Computed values

Within DFT-PBEsol, B2 MgAg in Pm-3m (-1.5% biaxial strain in the (111) plane) is found to have a DOS within ~0.2 eV of EF of 0.282 states/eV per atom, a mean magnitude of the group velocity on the Fermi surface of 12.90 10⁵ m/s, an E_strain of 4.609 meV per atom and an average of the two in-plane principal stresses (tension taken as positive) of -2.761 GPa. Within PBE+U, LiGdF4 in Cmcm is found to have a volume of 13.2 Å^3/atom. Within PET-OMat-S+D3(BJ) (machine-learned potential), In2Ga3N5 in R3m is found to have a volume of 13.2 Å^3/atom. WNbCo6 in P4/mmm was studied in PET-OMat-S (machine-learned potential), where its G_VRH equals 122.6 GPa, its Hill-averaged Young's modulus equals 311.1 GPa, its elastic stiffness c11 equals 333.3 GPa, its elastic stiffness c12 equals 168.9 GPa, its elastic stiffness c13 equals 168.8 GPa and its elastic stiffness c33 equals 333.7 GPa. Within MEAM (force field), wurtzite AlN in No. 186 (at 3 GPa) is found to have a volume of 10.3 Å^3/atom. In experiments on AlN (P63mc) at ambient pressure, the volume is 10.43 Å³/atom (diffraction). Within PBE0@PBE, MgCdGe2O6 in No. 146 (at 6 GPa) is found to have a calculated minimum direct energy gap of 5.281 eV. ZrTiO4 in I-4m2 (+4.5% biaxial strain in the (001) plane, other dimensions held) was studied in DFT-PBE, where its E_strain equals 59.79 meV per atom and its average of the two in-plane principal stresses (tension taken as positive) equals 14.71 GPa. Within GLLB-SC, WMoS2Se2 in P3m1 (+2% uniaxial strain along [11-20]) is found to have a hole effective mass (harmonic mean over directions) of 0.734 m_0. Within PET-OMat-S (machine-learned potential), FePO4 in No. 63 (+2% biaxial strain in the (001) plane) is found to have an E_strain of 7.369 meV per atom and an average of the two in-plane principal stresses (tension taken as positive) of 5.154 GPa. 1T-HfSe2 was studied in GW (G0W0@PBE), where its calculated minimum direct energy gap equals 2.222 eV. As measured, it has a smallest direct gap of 2.02 eV (1T, reflectivity). Within DFT-PBE, LaAgOS in P3m1 (+6.75% shear strain between [1-100] and [0001]) is found to have a calculated energy band gap of 0.18 eV. MnBi2Te4 in No. 166 was studied in rev-vdW-DF2, where its volume equals 31.5 Å^3/atom. As measured, MnBi2Te4 (R-3m) has a volume of 31.69 Å³/atom (diffraction).